DFT results

At the GFN1-xTB (tight binding) level, In3Al2P5 (Imm2) (remark: without LO-TO splitting) shows a highest optical phonon frequency at Γ of 400 cm⁻¹. At the PBEsol0+SOC level, gallium phosphide (GaP) (P42/mnm) shows a highest zone-center phonon frequency of the computed cell of 413.2 cm⁻¹. According to DFT-PBEsol, β1-AlCu3 ([111] axis strained uniaxially by -0.75%) has a density of electronic states g(E) within roughly 0.2 eV on either side of the Fermi level of 0.265 states/eV per atom, an average vF of 11.74 10⁵ m/s, a strain energy of 0.600 meV/atom and a uniaxial tensile stress (negative in compression) of -2.222 GPa. At the DFT-HSE06 level, Ca2ScO3 (Immm) shows a density of electronic states g(E) within roughly 0.2 eV on either side of the Fermi level of 0.230 states/eV per atom, an isotropic shear modulus μ (Hill approximation) of 95.62 GPa, an aggregate Young's modulus Y (VRH) of 232.4 GPa, a Voigt-Reuss-Hill Poisson ratio ν_VRH of 0.215, a longitudinal sound velocity vl (polycrystalline) of 8.326 km/s and a shear sound speed (polycrystalline) of 5.016 km/s. At the rVV10 level, As2BiSb (R3m) shows an elastic stiffness constant C33 of 34.15 GPa, an elastic stiffness constant C44 of 4.47 GPa and a Voigt-Reuss-Hill Poisson ratio ν_VRH of 0.347. According to DFT-HSE06, NaGeO6I (P312) has an a of 4.995 angstrom, a c-axis lattice parameter of 5.263 angstrom, a ρ_calc of 4.650 g/cm^3, a mean NN distance of 1.943 angstrom, a minimum first-shell distance around I of 1.876 angstrom and a maximum distance from I to its first-shell neighbors of 1.876 angstrom. According to DFT-PBEsol, MgCdS2 (R3m) (at 1.5 GPa) (remark: without LO-TO splitting) has a highest optical phonon frequency at Γ of 348 cm⁻¹. According to DFT-r2SCAN, GaMg2N4P (Pmn21) (under biaxial strain of -0.8% in the (001) plane) has a maximum distance from N to its first-shell neighbors of 1.673 angstrom and an out-of-plane strain normal to (001) of 0.461 %. At the DFT-HSE06 level, BaO7Te2Zn (Ama2) (under biaxial strain of -1% in the (001) plane) shows a mean atomic volume of 14.1 A^3/atom. When unstrained BaO7Te2Zn (Ama2) is measured, the volume is 14.12 Å³/atom (296 K, diffraction). According to DFT-r2SCAN, CdCu2Se2SnTe2 (Fmm2) has a ρ_calc of 5.856 g/cm^3, a mean NN distance of 2.530 angstrom, an a of 8.555 angstrom, a b of 8.589 angstrom, a c-axis lattice parameter of 11.91 angstrom and a mean Cd-site bond distance (CN = 4) of 2.754 angstrom. According to SOGGA, B4VZr2 (Immm) has a mean atomic volume of 10.7 A^3/atom. At the PET-OMat-S (machine-learned potential) level, alpha-Sn (Fd-3m) (-1% biaxial strain in the (110) plane) shows a strain energy of 1.615 meV/atom and a mean in-plane normal stress in the tension-positive convention of -0.725 GPa. At the DFT-PBEsol level, ordered Sn0.4Si0.2Ge0.4 (Cm) shows an a of 21.93 angstrom, a b of 4.209 angstrom, a c-axis lattice parameter of 5.970 angstrom, a ρ_calc of 5.138 g/cm^3, a mean NN distance of 2.500 angstrom and a β (conventional cell) of 105.5 deg. According to DFT-PBEsol, LuO4Sb (C2/m) has an isotropic shear modulus μ (Hill approximation) of 42.91 GPa, an aggregate Young's modulus Y (VRH) of 116.9 GPa, a Voigt-Reuss-Hill Poisson ratio ν_VRH of 0.362, a longitudinal sound velocity vl (polycrystalline) of 5.426 km/s and a shear sound speed (polycrystalline) of 2.522 km/s. According to HISS, C4HfSi2W (P3m1) has a mean atomic volume of 12.1 A^3/atom. According to DFT-HSE06, BaMg2O3 (Immm) (under biaxial strain of -2.25% in the (010) plane) has a calculated smallest valence-to-conduction band gap at the same k-point of 5.057 eV. According to DFT-PBEsol, Ag2S3Si (Cc) (pressure: 4 GPa) has a maximum distance from S to its first-shell neighbors of 2.493 angstrom and a relative change in volume ΔV/V0 of -5.828 %. According to MACE-MPA-0 (machine-learned potential), CoCuZr4 (Cmmm) has a mean atomic volume of 18.9 A^3/atom. At the DFT-HSE06 level, ScAgCuSi (F-43m) (remark: without LO-TO splitting) shows a highest optical phonon frequency at Γ of 247 cm⁻¹. At the r2SCAN+D3(BJ)-ATM level, BrCs2F5KMo (I4mm) (under biaxial strain of +1.5% in the (001) plane) shows a max. atomic spin moment ms of 1.951 Bohr magnetons, a strain energy of 1.782 meV/atom and a mean in-plane normal stress in the tension-positive convention of 0.794 GPa. According to DFT-PBEsol, t-lanthanum niobate (ε = +3% along [001], all other strain components zero) (remark: without LO-TO splitting) has a highest optical phonon frequency at Γ of 789 cm⁻¹. As measured, LaNbO4 (C2/c) has a highest zone-centre phonon of 803 cm⁻¹ (at room temperature, by Raman spectroscopy, on a polycrystal). At the DFT-PBEsol level, ordered GaP0.25As0.75 (Pm) shows an isotropic shear modulus μ (Hill approximation) of 44.83 GPa, an aggregate Young's modulus Y (VRH) of 111.7 GPa, a Voigt-Reuss-Hill Poisson ratio ν_VRH of 0.246, a Vickers hardness predicted by an empirical model of 6.769 GPa and a longitudinal sound velocity vl (polycrystalline) of 5.131 km/s. At the DFT-HSE06 level, AlHf4N4 (I4/m) (using the ScHf4N4 cell parameters) shows a calculated band gap Eg of 0.00 eV. At the DFT (LDA) level, LiTaOsGe (F-43m) shows a mean atomic volume of 13.8 A^3/atom. According to r2SCAN+rVV10, PbSe2Sr4Te3 (Cm) has a directionally averaged hole effective mass (harmonic mean) of 0.291 m₀. According to vdW-DF3-opt2, InAl2PAs2 (Immm) (on the lattice of GaAl2PAs2) has a density of electronic states g(E) within roughly 0.2 eV on either side of the Fermi level of 0.363 states/eV per atom. According to DFT-r2SCAN, SrCo2CuO4 (P4/mmm) (remark: doubtful) has an elastic stiffness constant C44 of 20.05 GPa, a highest zone-center phonon frequency of the computed cell of 573.1 cm⁻¹, a Voigt-Reuss-Hill Poisson ratio ν_VRH of 0.295, a longitudinal sound velocity vl (polycrystalline) of 5.391 km/s, a shear sound speed (polycrystalline) of 2.905 km/s and a ΘD (elastic) of 406.5 K. According to r2SCAN+SOC, purple plague (AuAl2) (Fm-3m) ((001) biaxial strain, ε∥ = +2.4%, ε⊥ = 0) has a density of electronic states g(E) within roughly 0.2 eV on either side of the Fermi level of 0.294 states/eV per atom and an average vF of 10.57 10⁵ m/s. At the DFT-PBEsol level, Ag2AlCu (P4mm) shows a mean atomic volume of 14.8 A^3/atom. According to AM05, ordered Mg0.2Cd0.8Se (R3m) has a directionally averaged hole effective mass (harmonic mean) of 0.240 m₀. At the DFT-r2SCAN level, Ga3InP2Sb2 (C2) shows a directionally averaged hole effective mass (harmonic mean) of 0.132 m₀, a highest zone-center phonon frequency of the computed cell of 349.5 cm⁻¹ and a mixing energy relative to In2PSb and Ga2PSb in the I-42d structure of 11.73 meV/atom. At the DFT (LDA) level, CdF6Sn (Fm-3m) shows a mean atomic volume of 17.4 A^3/atom. Experimentally, CdF6Sn (R-3) has a volume of 15.06 Å³/atom (diffraction).